Computed values

| Formula | Symmetry | Case | Theory | Remark | Result | observed |
|---|---|---|---|---|---|---|
| Al3GaN2P2 | Pm | uniaxially strained by +3% along [001] | PBEsol on HSE06 bands+SOC | - | electron mobility at 300 K (mean over directions) 862.2 cm²/(V s); electron mobility at 300 K (along the stress) 851.4 cm²/(V s); electron mobility at 300 K (across the stress, on average) 867.6 cm²/(V s); hole mobility at 300 K (mean over directions) 131.5 cm²/(V s); hole mobility at 300 K (along the stress) 13.23 cm²/(V s); hole mobility at 300 K (across the stress, on average) 190.6 cm²/(V s) | - |
| WMoS4 | P-6m2 | - | PBEsol on HSE06 bands+SOC | - | electron mobility at 300 K (mean over directions) 207.3 cm²/(V s); electron mobility at 300 K (in the basal plane) 309.2 cm²/(V s); electron mobility at 300 K (along c) 3.473 cm²/(V s); electron mobility at 300 K (in the strained plane, on average) 309.2 cm²/(V s); electron mobility at 300 K (normal to the strained plane) 3.473 cm²/(V s); hole mobility at 300 K (mean over directions) 602.9 cm²/(V s) | - |
| beta-tellurium trioxide | - | - | PBEsol on HSE06 bands+SOC | - | electron mobility at 300 K (mean over directions) 101.8 cm²/(V s); electron mobility at 300 K (in the basal plane) 91.77 cm²/(V s); electron mobility at 300 K (along c) 121.9 cm²/(V s); electron mobility at 300 K (along the stress) 121.9 cm²/(V s); electron mobility at 300 K (across the stress, on average) 91.77 cm²/(V s) | - |
| germanium disulfide (GeS2) | P42/nmc | - | PBEsol on HSE06 bands+SOC | - | electron mobility at 300 K (mean over directions) 296.2 cm²/(V s); electron mobility at 300 K (in the basal plane) 288.1 cm²/(V s); electron mobility at 300 K (along c) 312.4 cm²/(V s); hole mobility at 300 K (mean over directions) 10.21 cm²/(V s); hole mobility at 300 K (in the basal plane) 15.27 cm²/(V s); hole mobility at 300 K (along c) 0.108 cm²/(V s) | - |
| Be2MgN2 | P-3m1 | - | PBEsol on HSE06 bands+SOC | - | electron mobility at 300 K (mean over directions) 155.6 cm²/(V s); electron mobility at 300 K (in the basal plane) 193.3 cm²/(V s); electron mobility at 300 K (along c) 80.16 cm²/(V s) | - |
| 4H-silicon carbide | P63mc | -1.2% (0001) biaxial strain | PBEsol on HSE06 bands+SOC | - | electron mobility at 300 K (mean over directions) 1334 cm²/(V s); electron mobility at 300 K (normal to the strained plane) 1540 cm²/(V s); hole mobility at 300 K (mean over directions) 136.0 cm²/(V s); hole mobility at 300 K (in the strained plane, on average) 145.6 cm²/(V s); hole mobility at 300 K (normal to the strained plane) 116.7 cm²/(V s) | SiC (4H, P63mc): hole mobility = 115 cm²/(V s) (298 K, undoped); unstrained SiC (4-layer polytype, P63mc): electron mobility = 900 cm²/(V s) (300 K, handbook's upper value for pure samples) |
| Al2AsP | P-4m2 | uniaxially strained by -1.2% along [001] | PBEsol on HSE06 bands+SOC | - | electron mobility at 300 K (mean over directions) 691.7 cm²/(V s); electron mobility at 300 K (along the stress) 923.6 cm²/(V s); hole mobility at 300 K (mean over directions) 158.7 cm²/(V s); hole mobility at 300 K (across the stress, on average) 156.9 cm²/(V s) | - |
| Ge2SeTe | R3m | +2% biaxial strain in the (0001) plane | PBEsol on HSE06 bands+SOC | - | electron mobility at 300 K (mean over directions) 206.0 cm²/(V s); electron mobility at 300 K (in the strained plane, on average) 182.8 cm²/(V s); electron mobility at 300 K (normal to the strained plane) 252.3 cm²/(V s); hole mobility at 300 K (mean over directions) 131.5 cm²/(V s); hole mobility at 300 K (in the strained plane, on average) 160.4 cm²/(V s); hole mobility at 300 K (normal to the strained plane) 73.83 cm²/(V s) | - |
| CdLi2MgN2 | R3m | - | PBEsol on HSE06 bands+SOC | - | electron mobility at 300 K (mean over directions) 728.2 cm²/(V s); electron mobility at 300 K (in the basal plane) 707.5 cm²/(V s); electron mobility at 300 K (along c) 769.5 cm²/(V s); hole mobility at 300 K (mean over directions) 30.00 cm²/(V s); hole mobility at 300 K (in the basal plane) 40.59 cm²/(V s); hole mobility at 300 K (along c) 8.837 cm²/(V s) | - |
| AuGeSc | F-43m | - | PBEsol on HSE06 bands+SOC | - | electron mobility at 300 K (mean over directions) 198.8 cm²/(V s); electron mobility at 300 K (along the stress) 198.8 cm²/(V s); electron mobility at 300 K (across the stress, on average) 198.8 cm²/(V s); hole mobility at 300 K (mean over directions) 756.5 cm²/(V s); hole mobility at 300 K (along the stress) 756.5 cm²/(V s); hole mobility at 300 K (across the stress, on average) 756.5 cm²/(V s) | - |
| AuPSr2 | Fm-3m | - | PBEsol on HSE06 bands+SOC | - | electron mobility at 300 K (mean over directions) 378.6 cm²/(V s); hole mobility at 300 K (mean over directions) 318.0 cm²/(V s) | - |
| LiNbOsSi | F-43m | - | PBEsol on HSE06 bands+SOC | - | electron mobility at 300 K (mean over directions) 507.1 cm²/(V s); hole mobility at 300 K (mean over directions) 189.0 cm²/(V s) | - |
| Al2AsGaP2 | I-4m2 | +4.5% (001) biaxial strain | PBEsol on HSE06 bands+SOC | - | electron mobility at 300 K (mean over directions) 262.9 cm²/(V s); electron mobility at 300 K (in the strained plane, on average) 372.3 cm²/(V s); electron mobility at 300 K (normal to the strained plane) 43.98 cm²/(V s); hole mobility at 300 K (mean over directions) 471.3 cm²/(V s); hole mobility at 300 K (in the strained plane, on average) 362.7 cm²/(V s); hole mobility at 300 K (normal to the strained plane) 688.4 cm²/(V s) | - |
| CaMg2Se3 | P-3m1 | - | PBEsol on HSE06 bands+SOC | - | electron mobility at 300 K (mean over directions) 82.14 cm²/(V s); electron mobility at 300 K (in the basal plane) 77.40 cm²/(V s); electron mobility at 300 K (along c) 91.63 cm²/(V s); hole mobility at 300 K (mean over directions) 33.69 cm²/(V s); hole mobility at 300 K (in the basal plane) 23.57 cm²/(V s); hole mobility at 300 K (along c) 53.92 cm²/(V s) | - |
| InN2Sc | R-3m | +1.6% (0001) biaxial strain | PBEsol on HSE06 bands+SOC | - | electron mobility at 300 K (mean over directions) 212.7 cm²/(V s); electron mobility at 300 K (in the strained plane, on average) 205.1 cm²/(V s); electron mobility at 300 K (normal to the strained plane) 227.8 cm²/(V s); hole mobility at 300 K (mean over directions) 81.86 cm²/(V s); hole mobility at 300 K (in the strained plane, on average) 61.81 cm²/(V s); hole mobility at 300 K (normal to the strained plane) 122.0 cm²/(V s) | - |
| AlGa2InP4 | Amm2 | - | PBEsol on HSE06 bands+SOC | - | electron mobility at 300 K (mean over directions) 624.1 cm²/(V s); hole mobility at 300 K (mean over directions) 250.6 cm²/(V s) | - |
| GeSi2 | P3m1 | uniaxially strained by +1.2% along [0001] | PBEsol on HSE06 bands+SOC | doubtful | electron mobility at 300 K (mean over directions) 1019 cm²/(V s); electron mobility at 300 K (along the stress) 1128 cm²/(V s); electron mobility at 300 K (across the stress, on average) 964.4 cm²/(V s); hole mobility at 300 K (mean over directions) 2219 cm²/(V s); hole mobility at 300 K (across the stress, on average) 2955 cm²/(V s) | - |
| AlInP2 | P3m1 | uniaxially strained by -1.5% along [0001] | PBEsol on HSE06 bands+SOC | - | electron mobility at 300 K (mean over directions) 114.2 cm²/(V s); electron mobility at 300 K (along the stress) 81.95 cm²/(V s); electron mobility at 300 K (across the stress, on average) 130.3 cm²/(V s); hole mobility at 300 K (mean over directions) 145.6 cm²/(V s); hole mobility at 300 K (along the stress) 83.06 cm²/(V s); hole mobility at 300 K (across the stress, on average) 176.9 cm²/(V s) | Al0.5In0.5P (alloy, F-43m): electron mobility = 400 cm²/(V s) (1e+17 carriers per cm³, 300 K, n-type, Se-doped) |
| AlBN2 | R3m | strained +2.25% in shear between [1-100] and [0001] | PBEsol on HSE06 bands+SOC | - | electron mobility at 300 K (mean over directions) 257.0 cm²/(V s) | - |
| platinum disulfide (PtS2) | P63mc | +0.8% (0001) biaxial strain | PBEsol on HSE06 bands+SOC | - | electron mobility at 300 K (mean over directions) 599.6 cm²/(V s); electron mobility at 300 K (in the strained plane, on average) 628.0 cm²/(V s); electron mobility at 300 K (normal to the strained plane) 542.9 cm²/(V s); hole mobility at 300 K (mean over directions) 52.30 cm²/(V s); hole mobility at 300 K (in the strained plane, on average) 50.33 cm²/(V s); hole mobility at 300 K (normal to the strained plane) 56.23 cm²/(V s) | - |
| N2OZr2 | I4/mmm | - | PBEsol on HSE06 bands+SOC | - | electron mobility at 300 K (mean over directions) 189.3 cm²/(V s); electron mobility at 300 K (in the basal plane) 283.0 cm²/(V s); electron mobility at 300 K (along c) 1.965 cm²/(V s); hole mobility at 300 K (mean over directions) 72.18 cm²/(V s); hole mobility at 300 K (in the basal plane) 107.9 cm²/(V s); hole mobility at 300 K (along c) 0.818 cm²/(V s) | - |
| AlInSb2 | R3m | - | PBEsol on HSE06 bands+SOC | doubtful | electron mobility at 300 K (mean over directions) 7668 cm²/(V s); electron mobility at 300 K (in the basal plane) 7914 cm²/(V s); electron mobility at 300 K (along c) 7175 cm²/(V s); electron mobility at 300 K (in the strained plane, on average) 7914 cm²/(V s); electron mobility at 300 K (normal to the strained plane) 7175 cm²/(V s); hole mobility at 300 K (mean over directions) 870.1 cm²/(V s) | In0.5Al0.5Sb (alloy, F-43m): hole mobility = 80 cm²/(V s) (298 K, p-type) |
| indium monotelluride (InTe) | R-3m | -1.6% (0001) biaxial strain | PBEsol on HSE06 bands+SOC | - | electron mobility at 300 K (mean over directions) 252.0 cm²/(V s); electron mobility at 300 K (in the strained plane, on average) 213.4 cm²/(V s); electron mobility at 300 K (normal to the strained plane) 329.1 cm²/(V s); hole mobility at 300 K (mean over directions) 244.1 cm²/(V s); hole mobility at 300 K (in the strained plane, on average) 97.77 cm²/(V s); hole mobility at 300 K (normal to the strained plane) 536.8 cm²/(V s) | InTe (I4/mcm): hole mobility = 21 cm²/(V s) (polycrystal, 6.8e+19 carriers per cm³, 295 K, Hall mobility, Hall effect and resistivity) |
| wurtzite beryllium selenide | - | -1.5% (11-20) biaxial strain | PBEsol on HSE06 bands+SOC | doubtful | electron mobility at 300 K (mean over directions) 238.9 cm²/(V s); electron mobility at 300 K (in the strained plane, on average) 99.82 cm²/(V s); electron mobility at 300 K (normal to the strained plane) 517.2 cm²/(V s); hole mobility at 300 K (normal to the strained plane) 264.7 cm²/(V s) | - |